{"formula": "CSe2 (carbon diselenide)", "sg": "Pa-3, #205", "xc": "HSE06+D3", "cell volume per atom [Å^3/atom]": 34.5}
{"formula": "Sr2Mn4Si3Ge", "sg": "Amm2", "xc": "PET-OMat-S (machine-learned potential)", "cell volume per atom [Å^3/atom]": 17.9}
{"formula": "LiTaO3 (lithium metatantalate)", "sg": "Pnma, #62", "case": "at 3 GPa", "expt.": "LiTaO3 (R3c) at ambient pressure: volume 10.57 Å³/atom (293 K, diffraction)", "xc": "CHGNet 0.3.0 (machine-learned potential)", "cell volume per atom [Å^3/atom]": 10.4}
{"formula": "Al4Ni3Ag", "sg": "P-4m2, #115", "case": "+1.6% uniaxial strain along [001]", "xc": "CHGNet 0.3.0 (machine-learned potential)", "cell volume per atom [Å^3/atom]": 13.4}
{"formula": "BaSiO3 (barium metasilicate)", "sg": "P2_12_12_1, #19", "case": "-3.6% biaxial strain in the (100) plane", "xc": "GGA-PBEsol", "cell volume per atom [Å^3/atom]": 15.0}
{"formula": "Y2Sc2BiS3", "sg": "Cmmm, #65", "xc": "HSE", "cell volume per atom [Å^3/atom]": 21.7}
{"formula": "KNi2S2", "sg": "I4/mmm, #139", "expt.": "volume 18.44 Å³/atom (diffraction)", "xc": "vdW-DF3-opt1", "cell volume per atom [Å^3/atom]": 17.1}
{"formula": "Ru3Ni3Ge2Si2", "sg": "Cm, #8", "case": "-0.5% biaxial strain in the (010) plane", "xc": "GGA-PBEsol", "cell volume per atom [Å^3/atom]": 13.5}